* MgHgZnTe3 (P3m1), -3% biaxial strain in the (0001) plane: DFT (PBE) lattice parameter a 4.419 Å, cell parameter along the c axis 11.44 Å, density 5.775 g/cc, average nearest-neighbor distance ⟨d_NN⟩ 2.740 Å, minimum first-shell distance around Mg 2.763 Å, largest Mg–ligand distance in the first coordination shell 2.810 Å
* orthorhombic Ag2SO4: DFT (r2SCAN) lattice parameter a 5.560 Å, lattice parameter b 10.97 Å, cell parameter along the c axis 12.52 Å, density 5.424 g/cc, average nearest-neighbor distance ⟨d_NN⟩ 1.733 Å, minimum first-shell distance around S 1.484 Å [observed: a = 5.796, b = 10.224, c = 12.667 Å (diffraction, on the paper's own axes), density 5450 kg/m³, or 5.45 g/cm³ (302 K)]
* Sn3Bi2 (Pn-3m, #224): DFT (PBEsol) lattice parameter a 7.205 Å, density 6.873 g/cc, average nearest-neighbor distance ⟨d_NN⟩ 3.120 Å, minimum first-shell distance around Bi 3.120 Å, largest Bi–ligand distance in the first coordination shell 3.120 Å
* HfTi2NiSi4 (Pm, #6), -1% biaxial strain in the (010) plane: DFT (PBEsol) lattice parameter a 5.000 Å, lattice parameter b 3.718 Å, cell parameter along the c axis 6.177 Å, density 6.495 g/cc, average nearest-neighbor distance ⟨d_NN⟩ 2.436 Å, minimum first-shell distance around Ti 2.510 Å
* Li2MnF5 (C2/c, #15), +2% uniaxial strain along [010]: DFT (PBEsol) (remark: not the ground state) lattice parameter a 9.921 Å, lattice parameter b 5.058 Å, cell parameter along the c axis 7.349 Å, density 3.199 g/cc, average nearest-neighbor distance ⟨d_NN⟩ 1.879 Å, minimum first-shell distance around F 1.843 Å [observed: Li2MnF5 (C2/c): a = 10.016, b = 4.948, c = 7.408 Å (on the paper's own axes)]
* Cu3VSe2S2 (Cmm2, #35), -2.4% biaxial strain in the (010) plane: DFT (r2SCAN) lattice parameter a 7.435 Å, lattice parameter b 8.029 Å, cell parameter along the c axis 5.344 Å, density 4.826 g/cc, average nearest-neighbor distance ⟨d_NN⟩ 2.259 Å, minimum first-shell distance around Se 2.342 Å
* CdMgZn2Te4 (Pmm2, #25): DFT (PBE) lattice parameter a 4.493 Å, lattice parameter b 8.975 Å, cell parameter along the c axis 6.419 Å, density 4.990 g/cc, average nearest-neighbor distance ⟨d_NN⟩ 2.728 Å, minimum first-shell distance around Cd 2.846 Å
* orthorhombic PtSi, -4.5% biaxial strain in the (001) plane: DFT (PBEsol) lattice parameter a 5.334 Å, lattice parameter b 3.445 Å, cell parameter along the c axis 6.213 Å, density 12.98 g/cc, average nearest-neighbor distance ⟨d_NN⟩ 2.399 Å, minimum first-shell distance around Si 2.399 Å [observed: PtSi (Pnma): a = 5.577 Å (diffraction, on the paper's own axes); unstrained PtSi (Pnma): density 12.4 g/cm³ (300 K)]
* V2CO2, ultrathin sheet: DFT (PBEsol) lattice parameter a 3.066 Å, average nearest-neighbor distance ⟨d_NN⟩ 1.810 Å, thickness d from the bottommost to the topmost atom 4.185 Å
* NbMo (R-3m): DFT (PBEsol) lattice parameter a 3.072 Å, cell parameter along the c axis 12.30 Å, density 9.357 g/cc, average nearest-neighbor distance ⟨d_NN⟩ 2.711 Å
* HfTa2C3 (P-3m1, #164), -3.6% biaxial strain in the (0001) plane: DFT (PBE) lattice parameter a 3.090 Å, cell parameter along the c axis 8.048 Å, density 14.39 g/cc, average nearest-neighbor distance ⟨d_NN⟩ 2.219 Å, minimum first-shell distance around Hf 2.273 Å, largest Hf–ligand distance in the first coordination shell 2.273 Å
* WMoSeTe3 (P3m1): rev-vdW-DF2 lattice parameter a 3.478 Å, cell parameter along the c axis 13.81 Å, density 8.512 g/cc, average nearest-neighbor distance ⟨d_NN⟩ 2.675 Å
* In3Sn (Cmmm, #65): DFT (PBE) lattice parameter a 7.213 Å, lattice parameter b 9.068 Å, cell parameter along the c axis 3.380 Å, density 6.958 g/cc, average nearest-neighbor distance ⟨d_NN⟩ 3.354 Å, minimum first-shell distance around In 3.354 Å
* SnSi5C6 (Cm, #8), +1.5% uniaxial strain along [001]: DFT (PBE) lattice parameter a 16.52 Å, lattice parameter b 3.162 Å, cell parameter along the c axis 5.288 Å, density 3.984 g/cc, average nearest-neighbor distance ⟨d_NN⟩ 1.915 Å, minimum first-shell distance around C 1.841 Å
* In6PAs2Sb3 (Pm, #6): DFT (PBEsol) lattice parameter a 7.679 Å, lattice parameter b 4.431 Å, cell parameter along the c axis 10.86 Å, density 5.551 g/cc, average nearest-neighbor distance ⟨d_NN⟩ 2.656 Å, interaxial angle β in the conventional cell 90.03 deg
* PtCu3Al4 (P4/mmm, #123), -1.5% biaxial strain in the (001) plane: DFT (PBEsol) lattice parameter a 3.046 Å, cell parameter along the c axis 11.50 Å, density 7.680 g/cc, average nearest-neighbor distance ⟨d_NN⟩ 2.577 Å, minimum first-shell distance around Pt 2.627 Å, largest Pt–ligand distance in the first coordination shell 3.046 Å
* CuAl3 (Cmmm): DFT (PBE) lattice parameter a 5.492 Å, lattice parameter b 7.824 Å, cell parameter along the c axis 2.828 Å, density 3.950 g/cc, average nearest-neighbor distance ⟨d_NN⟩ 2.746 Å, shortest Cu–X distance (X any atom) 2.746 Å
* La2WO6 (I-42m, #121), -2% biaxial strain in the (001) plane: DFT (PBEsol) lattice parameter a 4.171 Å, cell parameter along the c axis 16.55 Å, density 6.432 g/cc, average nearest-neighbor distance ⟨d_NN⟩ 2.055 Å, minimum first-shell distance around W 1.787 Å, largest W–ligand distance in the first coordination shell 1.787 Å
* ScIn3N4 (Pm-3m, #221), -2.4% uniaxial strain along [111]: DFT (PBE) lattice parameter a 4.647 Å, density 7.374 g/cc, average nearest-neighbor distance ⟨d_NN⟩ 2.324 Å, minimum first-shell distance around In 2.324 Å, largest In–ligand distance in the first coordination shell 2.324 Å, average lateral strain 0.516 %
* IrRh (Pmmm), -1.5% uniaxial strain along [001]: DFT (r2SCAN) lattice parameter a 2.711 Å, lattice parameter b 3.852 Å, cell parameter along the c axis 7.994 Å, density 17.61 g/cc, average nearest-neighbor distance ⟨d_NN⟩ 2.656 Å, minimum first-shell distance around Rh 2.652 Å
* In8As5Sb3 (Pm), +3% biaxial strain in the (100) plane: DFT (PBE) lattice parameter a 8.849 Å, lattice parameter b 4.633 Å, cell parameter along the c axis 13.07 Å, density 5.138 g/cc, average nearest-neighbor distance ⟨d_NN⟩ 2.737 Å, minimum first-shell distance around In 2.683 Å
* GeSiC2 (P-4m2, #115): DFT (PBEsol) lattice parameter a 3.156 Å, cell parameter along the c axis 4.454 Å, density 4.668 g/cc, average nearest-neighbor distance ⟨d_NN⟩ 1.915 Å
* CdSnO3 (C2/m), -1.2% biaxial strain in the (001) plane: DFT (PBEsol) lattice parameter a 13.77 Å, lattice parameter b 3.250 Å, cell parameter along the c axis 6.408 Å, density 6.683 g/cc, average nearest-neighbor distance ⟨d_NN⟩ 2.049 Å, minimum first-shell distance around O 1.963 Å [observed: unstrained CdSnO3 (perovskite type, Pnma): density 7.615 g/cm³ (X-ray cell volume)]
* Sn3GeSi2N8 (Pm, #6), -1.2% biaxial strain in the (001) plane: DFT (PBEsol) lattice parameter a 7.887 Å, lattice parameter b 3.154 Å, cell parameter along the c axis 8.106 Å, density 5.441 g/cc, average nearest-neighbor distance ⟨d_NN⟩ 1.858 Å, minimum first-shell distance around Sn 1.973 Å
* PbSnO2 (P4mm), +2% uniaxial strain along [001]: PBE+D3(BJ) lattice parameter a 3.911 Å, cell parameter along the c axis 4.955 Å, density 7.843 g/cc, average nearest-neighbor distance ⟨d_NN⟩ 2.256 Å, minimum first-shell distance around Sn 2.222 Å, largest Sn–ligand distance in the first coordination shell 2.222 Å
* Ca2TiGeN4 (I-4, #82), -3% biaxial strain in the (001) plane: DFT (PBEsol) lattice parameter a 5.212 Å, cell parameter along the c axis 8.161 Å, density 3.845 g/cc, average nearest-neighbor distance ⟨d_NN⟩ 2.000 Å, minimum first-shell distance around Ti 1.909 Å, largest Ti–ligand distance in the first coordination shell 1.909 Å
* BiAsSb6Se12 (Pm), +1% biaxial strain in the (001) plane: PBE+D3(BJ) lattice parameter a 7.030 Å, lattice parameter b 4.045 Å, cell parameter along the c axis 18.62 Å, density 6.202 g/cc, average nearest-neighbor distance ⟨d_NN⟩ 2.797 Å, minimum first-shell distance around Bi 2.903 Å
* WP (P-6m2, #187): DFT (r2SCAN) lattice parameter a 3.236 Å, cell parameter along the c axis 3.193 Å, density 12.32 g/cc, average nearest-neighbor distance ⟨d_NN⟩ 2.457 Å, shortest W–X distance (X any atom) 2.457 Å [observed: WP (MnP-type, Pnma): density 12.3 g/cm³]
* Na9Sn4 (Cmcm, #63): DFT (r2SCAN) lattice parameter a 5.388 Å, lattice parameter b 9.343 Å, cell parameter along the c axis 28.88 Å, density 3.115 g/cc, average nearest-neighbor distance ⟨d_NN⟩ 3.120 Å [observed: a = 5.42, b = 9.39, c = 29.62 Å (diffraction, on the paper's own axes)]
* Nd2Co5Zn2 (R-3m, #166): DFT (PBE) lattice parameter a 5.131 Å, cell parameter along the c axis 37.24 Å
* NiSnNb2O8 (C2/m), -0.5% biaxial strain in the (001) plane: DFT (PBE) lattice parameter a 8.856 Å, lattice parameter b 5.892 Å, cell parameter along the c axis 6.414 Å, density 4.875 g/cc, average nearest-neighbor distance ⟨d_NN⟩ 1.880 Å, minimum first-shell distance around O 1.777 Å
* TaVO5 (P21/m), +2.4% biaxial strain in the (001) plane: DFT (PBEsol) lattice parameter a 4.006 Å, lattice parameter b 3.813 Å, cell parameter along the c axis 12.14 Å, density 5.584 g/cc, average nearest-neighbor distance ⟨d_NN⟩ 1.793 Å, minimum first-shell distance around V 1.585 Å